Calculated properties

* In2GaP3 in I-4m2, at 4 GPa: PET-OMat-S (machine-learned potential) κl,avg (300 K) 35.66 W/mK, basal-plane (⊥ c) lattice thermal conductivity at T = 300 K 39.57 W/mK, average lattice thermal conductivity of the isotopically pure crystal at 300 K 36.33 W/mK
* alpha-copper indium diselenide: PET-OMat-S (machine-learned potential) κl,avg (300 K) 5.511 W/mK, basal-plane (⊥ c) lattice thermal conductivity at T = 300 K 5.563 W/mK, c-axis κ_lat at 300 K 5.407 W/mK, average lattice thermal conductivity of the isotopically pure crystal at 300 K 5.537 W/mK [lab value: thermal conductivity 3.7 W/(m K) (298 K), thermal conductivity 3.7 W/(m K) (chalcopyrite, 300 K)]
* Hg3Cd3SeTe5 in #156: PBEsol (remark: doubtful) κl,avg (300 K) 1.310 W/mK, c-axis κ_lat at 300 K 1.170 W/mK, average lattice thermal conductivity of the isotopically pure crystal at 300 K 1.317 W/mK
* alpha-germanium monotelluride, uniaxial [11-20] strain of +2%: PET-OMAD-S (machine-learned potential) κl,avg (300 K) 5.084 W/mK, basal-plane (⊥ c) lattice thermal conductivity at T = 300 K 5.219 W/mK, c-axis κ_lat at 300 K 4.815 W/mK, average lattice thermal conductivity of the isotopically pure crystal at 300 K 5.202 W/mK [lab value: unstrained GeTe (R3m): thermal conductivity 2.04 W/(m K) (lattice part), thermal conductivity 3 W/(m K) (300 K, lattice part), thermal conductivity 7 W/(m K) (300 K)]
* CaO in P63/mmc: r2SCAN κl,avg (300 K) 18.37 W/mK, basal-plane (⊥ c) lattice thermal conductivity at T = 300 K 17.88 W/mK, c-axis κ_lat at 300 K 19.36 W/mK, average lattice thermal conductivity of the isotopically pure crystal at 300 K 18.94 W/mK [lab value: CaO (Fm-3m): thermal conductivity 30 W/(m K) (300 K), thermal conductivity 14 W/(m K) (ceramic, pore-free)]
* niobium oxide arsenate in #85: PET-OMat-S (machine-learned potential) κl,avg (300 K) 6.984 W/mK, basal-plane (⊥ c) lattice thermal conductivity at T = 300 K 8.230 W/mK, c-axis κ_lat at 300 K 4.490 W/mK, average lattice thermal conductivity of the isotopically pure crystal at 300 K 6.991 W/mK
* Ga2S2Te in #109: PBEsol κl,avg (300 K) 2.937 W/mK, basal-plane (⊥ c) lattice thermal conductivity at T = 300 K 2.899 W/mK, average lattice thermal conductivity of the isotopically pure crystal at 300 K 2.972 W/mK
* Ga3PSb2 in #119: PET-OMat-S (machine-learned potential) κl,avg (300 K) 14.16 W/mK, basal-plane (⊥ c) lattice thermal conductivity at T = 300 K 15.46 W/mK, average lattice thermal conductivity of the isotopically pure crystal at 300 K 14.42 W/mK
* In2SbBi in #115: PET-MAD-S 1.6+D3(BJ) (machine-learned potential) κl,avg (300 K) 8.701 W/mK, basal-plane (⊥ c) lattice thermal conductivity at T = 300 K 8.816 W/mK, c-axis κ_lat at 300 K 8.472 W/mK, average lattice thermal conductivity of the isotopically pure crystal at 300 K 8.716 W/mK
* indium(III) phosphide: PET-OMAD-S (machine-learned potential) κl,avg (300 K) 61.87 W/mK, average lattice thermal conductivity of the isotopically pure crystal at 300 K 62.52 W/mK [lab value: thermal conductivity 68 W/(m K) (zincblende, 298 K)]
* cubic antiperovskite Ca3NBi, under an applied pressure of 0.5 GPa: PET-OMAD-S (machine-learned potential) κl,avg (300 K) 4.342 W/mK, average lattice thermal conductivity of the isotopically pure crystal at 300 K 4.391 W/mK
* 3R-tungsten disulphide, uniaxial [11-20] strain of +0.5%: PET-OMat-S+D3(BJ) (machine-learned potential) κl,avg (300 K) 123.3 W/mK, basal-plane (⊥ c) lattice thermal conductivity at T = 300 K 183.6 W/mK, c-axis κ_lat at 300 K 2.607 W/mK, average lattice thermal conductivity of the isotopically pure crystal at 300 K 165.8 W/mK [lab value: unstrained WS2 (P63/mmc): thermal conductivity 53 W/(m K) (bilayer), thermal conductivity 124 W/(m K) (in the basal plane, 295 K), thermal conductivity 2.9 W/(m K) (along c, 295 K, frequency-domain thermoreflectance)]
* chalcostibite copper antimony disulfide: PET-OMAD-S (machine-learned potential) κl,avg (300 K) 2.845 W/mK, average lattice thermal conductivity of the isotopically pure crystal at 300 K 2.855 W/mK [lab value: thermal conductivity 1.5 W/(m K) (300 K)]
* titanium orthosilicate in #13: r2SCAN (remark: doubtful) κl,avg (300 K) 10.69 W/mK, average lattice thermal conductivity of the isotopically pure crystal at 300 K 10.75 W/mK
* Ga2AlAs3 in #119, under an applied pressure of 0.5 GPa: PET-OMat-S+D3(BJ) (machine-learned potential) κl,avg (300 K) 30.09 W/mK, basal-plane (⊥ c) lattice thermal conductivity at T = 300 K 32.54 W/mK, c-axis κ_lat at 300 K 25.20 W/mK, average lattice thermal conductivity of the isotopically pure crystal at 300 K 30.53 W/mK
* Cd2ZnSe3 in #119, under an applied pressure of 6 GPa: r2SCAN κl,avg (300 K) 2.126 W/mK, basal-plane (⊥ c) lattice thermal conductivity at T = 300 K 2.493 W/mK, average lattice thermal conductivity of the isotopically pure crystal at 300 K 2.146 W/mK [lab value: Cd2ZnSe3 (alloy, P63mc) at ambient pressure: thermal conductivity 2.449 W/(m K) (295 K, photopyroelectric diffusivity and effusivity)]
* GaAl2PAs2 in #119, uniaxial [001] strain of +1%: PET-MAD-S 1.6 (machine-learned potential) κl,avg (300 K) 34.13 W/mK, basal-plane (⊥ c) lattice thermal conductivity at T = 300 K 38.51 W/mK, average lattice thermal conductivity of the isotopically pure crystal at 300 K 34.62 W/mK
* InAl3Sb4 in P3m1: PET-OMat-S (machine-learned potential) κl,avg (300 K) 12.90 W/mK, basal-plane (⊥ c) lattice thermal conductivity at T = 300 K 14.83 W/mK, c-axis κ_lat at 300 K 9.039 W/mK, average lattice thermal conductivity of the isotopically pure crystal at 300 K 13.06 W/mK
* wurtzite zinc telluride in #186, applied [0001]–[1-100] shear of +3.38%: PET-MAD-S 1.6+D3(BJ) (machine-learned potential) κl,avg (300 K) 26.86 W/mK, basal-plane (⊥ c) lattice thermal conductivity at T = 300 K 26.60 W/mK, c-axis κ_lat at 300 K 27.40 W/mK, average lattice thermal conductivity of the isotopically pure crystal at 300 K 28.13 W/mK [lab value: unstrained ZnTe (F-43m): thermal conductivity 18 W/(m K) (300 K); unstrained ZnTe (cubic, F-43m): thermal conductivity 0.18 W/(cm K) (300 K)]
* Mg2SiO4 in Fd-3m: PET-OMAD-S (machine-learned potential) κl,avg (300 K) 32.24 W/mK, average lattice thermal conductivity of the isotopically pure crystal at 300 K 33.14 W/mK [lab value: Mg2SiO4 (forsterite, Pnma): thermal conductivity 4.8 W/(m K) (298 K, average of literature measurements, mostly 20-35 C)]
* NaTaSe2 in #187: r2SCAN κl,avg (300 K) 6.814 W/mK, basal-plane (⊥ c) lattice thermal conductivity at T = 300 K 8.768 W/mK, c-axis κ_lat at 300 K 2.908 W/mK, average lattice thermal conductivity of the isotopically pure crystal at 300 K 6.935 W/mK
* InGa2AlAs4 in #82: PET-OMat-S (machine-learned potential) κl,avg (300 K) 16.42 W/mK, basal-plane (⊥ c) lattice thermal conductivity at T = 300 K 17.28 W/mK, c-axis κ_lat at 300 K 14.70 W/mK, average lattice thermal conductivity of the isotopically pure crystal at 300 K 16.51 W/mK
* MgCdS2 in #160, under an applied pressure of 3 GPa: PET-MAD-S 1.6+D3(BJ) (machine-learned potential) κl,avg (300 K) 9.059 W/mK, basal-plane (⊥ c) lattice thermal conductivity at T = 300 K 10.21 W/mK, c-axis κ_lat at 300 K 6.761 W/mK, average lattice thermal conductivity of the isotopically pure crystal at 300 K 9.291 W/mK
* NaMgAs in #216: PET-OMAD-S+D3(BJ) (machine-learned potential) κl,avg (300 K) 6.153 W/mK, average lattice thermal conductivity of the isotopically pure crystal at 300 K 6.197 W/mK
* GaAlN2 in P3m1: PBEsol (remark: doubtful: two programs disagree under PBEsol) κl,avg (300 K) 173.7 W/mK, c-axis κ_lat at 300 K 124.0 W/mK, average lattice thermal conductivity of the isotopically pure crystal at 300 K 186.3 W/mK
* InAl3As4 in Amm2: PET-OMat-S (machine-learned potential) κl,avg (300 K) 22.54 W/mK, average lattice thermal conductivity of the isotopically pure crystal at 300 K 22.58 W/mK
* ScAl2N3 in #156, under an applied pressure of 4 GPa: PET-MAD-S 1.6+D3(BJ) (machine-learned potential) κl,avg (300 K) 95.45 W/mK, basal-plane (⊥ c) lattice thermal conductivity at T = 300 K 119.6 W/mK, c-axis κ_lat at 300 K 47.07 W/mK, average lattice thermal conductivity of the isotopically pure crystal at 300 K 95.53 W/mK
* zinc-blende ZnS in F-43m: PBEsol (remark: doubtful) κl,avg (300 K) 41.20 W/mK [lab value: thermal conductivity 26.4 W/(m K) (zincblende, 273 K, mineral)]
* wurtzite MgTe in P63mc: r2SCAN κl,avg (300 K) 16.14 W/mK, basal-plane (⊥ c) lattice thermal conductivity at T = 300 K 15.07 W/mK, c-axis κ_lat at 300 K 18.27 W/mK, average lattice thermal conductivity of the isotopically pure crystal at 300 K 17.04 W/mK
* Mg3HgSe4 in #215: r2SCAN κl,avg (300 K) 3.513 W/mK, average lattice thermal conductivity of the isotopically pure crystal at 300 K 3.622 W/mK
* Ca3S2Se in #164, biaxially strained by -3.6% in the (10-10) plane: PET-MAD-S 1.6 (machine-learned potential) κl,avg (300 K) 11.43 W/mK, basal-plane (⊥ c) lattice thermal conductivity at T = 300 K 11.97 W/mK, c-axis κ_lat at 300 K 10.36 W/mK, average lattice thermal conductivity of the isotopically pure crystal at 300 K 12.04 W/mK
* ScGaAl2N4 in #156, under an applied pressure of 1.5 GPa: PET-OMat-S (machine-learned potential) κl,avg (300 K) 65.07 W/mK, basal-plane (⊥ c) lattice thermal conductivity at T = 300 K 82.58 W/mK, c-axis κ_lat at 300 K 30.06 W/mK, average lattice thermal conductivity of the isotopically pure crystal at 300 K 66.48 W/mK